compound  space group  case  expt.  functional  remark  result
cubic RbPbBr3  Pm-3m  -  -  HSE06 hybrid DFT  -  calculated band gap 2.32 eV
Mg₂Sc₃Ni₂  -  (110)-oriented slab, approximately 11 Å thick, indexed in the ordered unit cell, with In on the outermost Mg sites  -  HSEsol  -  calculated band gap 0.00 eV
Pb3SeTe2  P4/nmm  (110) surface, 9.6 Å film  -  DFT (PBEsol)  -  CBM depth below vacuum 3.85 eV
ferroelectric LiTaO3  R3c  Ca substituting for Li, 1 in 8  -  mBJ  doubtful  total magnetization of the cell 0.227 μB; maximum atom-resolved spin moment 0.058 μB
Sc₆InN₇  R3̄, No. 148  neutral point defect Oᵢ, 28-atom host supercell  -  GW (G0W0@r2SCAN)  -  calculated max. energy gap near EF 2.154 eV; calculated energy gap between occupied and unoccupied states 2.154 eV
ZnCd3Sn4As6Sb2  P1  -  -  PET-MAD-S 1.6+D3(BJ) (machine-learned potential)  -  S-wave velocity of the polycrystalline material 2.022 km/s; Debye temperature derived from elastic moduli 220.2 K
Ir₂NiO₆(001) surface  P4₂/mnm, No. 136  4.6 Å slab  -  HSE12s  doubtful  CBM depth below vacuum 4.54 eV
Sn3Se4S2  Cm  -  -  r2SCAN+D3(BJ)  -  volume 25.2 A^3/atom
Mo  Pm3̄n, No. 223  -  Mo (Im-3m): volume 15.57 Å³/atom (diffraction)  PET-MAD-S 1.6 (machine-learned potential)  -  volume 15.8 A^3/atom
Cd₄Zn₄S₅Te₃  P3m1, No. 156  neutral point defect Vac_Te (next to 4 Zn), 48-atom host supercell  -  HSE06 hybrid DFT  doubtful  calculated max. energy gap near EF 0.425 eV
RuSn  Pm3̄m, No. 221  neutral point defect Vac_Sn, 32-site supercell, μ_Sn at the Sn-rich limit  -  revTPSS  doubtful: it includes the strain energy of another functional's geometry  formation energy 2.43 eV
ordered Ta₀.₇₅Nb₀.₂₅Co₂  P3m1, No. 156  point defect Ir_Co (site 3 of 4), 1/24 substitution  -  DFT (PBEsol)  doubtful  total magnetization of the cell 2.57 μB
SrMnPdAs2  I-4m2  -  -  MACE-MPA-0 (machine-learned potential)  doubtful: it relaxed to a cell whose proportions differ from the given one's by over 8%  VRH shear modulus G 20.96 GPa; Young's modulus (Voigt–Reuss–Hill average) 55.64 GPa; elastic tensor component C11 96.41 GPa; elastic tensor component C12 25.57 GPa; elastic tensor component C13 43.96 GPa; elastic tensor component C33 65.46 GPa
Ti4Nb3  I4/mmm  (110) surface, 11.5 Å film  -  r2SCAN+D3(BJ)  -  DOS within ~0.2 eV of EF 1.501 states/eV per atom
MgScCu2  P63/mmc  (10-10) surface, 3.8 Å film  -  r2SCAN meta-GGA  -  mean nearest-neighbor separation 2.476 Å; geometric slab thickness excluding atomic radii 2.474 Å; min. internuclear distance 2.380 Å
In₄Al₂N₅As  Cm, No. 8  point defect Si_Al (4-fold site), 1/6 substitution  -  DFT-LDA  -  DOS within ~0.4 eV of EF 0.122 states/eV per atom
Pb₃P₂Se₆  P3̄, No. 147  -  -  DFT (PBEsol)  -  compression modulus 37 GPa
Hf₂ZrS₃Se₃  P31m, No. 157  2D slab, layer count 2  -  r2SCAN+D3(BJ)  doubtful  ionization potential (IP) 6.18 eV
V₄W₅  I4/mmm, No. 139  point defect Ti_V, 8.33% Ti-doped  -  HSE06 hybrid DFT  doubtful  DOS within ~0.4 eV of EF 0.674 states/eV per atom
Cs₂PdTe₂(010) surface  Immm, No. 71  12.3 Å slab  -  r2SCAN+SOC  doubtful: it includes the strain energy of another functional's geometry  E_surf 0.36 J/m^2
beta-NaFeO2-type MgSiN₂  -  point defect Nb_Si, 1/8 substitution  -  HSE06 hybrid DFT  -  lattice parameter a 5.386 Å; lattice parameter b 6.470 Å; cell length c 5.020 Å; mean distance between the dopant and its 4 nearest neighbours 1.983 Å; atomic volume change ΔΩ/Ω0 3.437 %
Mg₂LaPt₂  I4/mmm, No. 139  -  -  DFT (PBEsol)  -  compression modulus 92 GPa
ScHfN₂  P6₃/mmc, No. 194  neutral point defect Sc_Hf, 32-site supercell, all Δμ = 0 relative to the elemental phases  -  HSE06 hybrid DFT  doubtful: it includes the strain energy of another functional's geometry  formation energy -0.48 eV
Ru₂CoAgAl₄  R3̄m, No. 166  neutral point defect Ru_Ag, 32-atom host supercell  -  HSEsol  -  DOS within ~0.4 eV of EF 0.168 states/eV per atom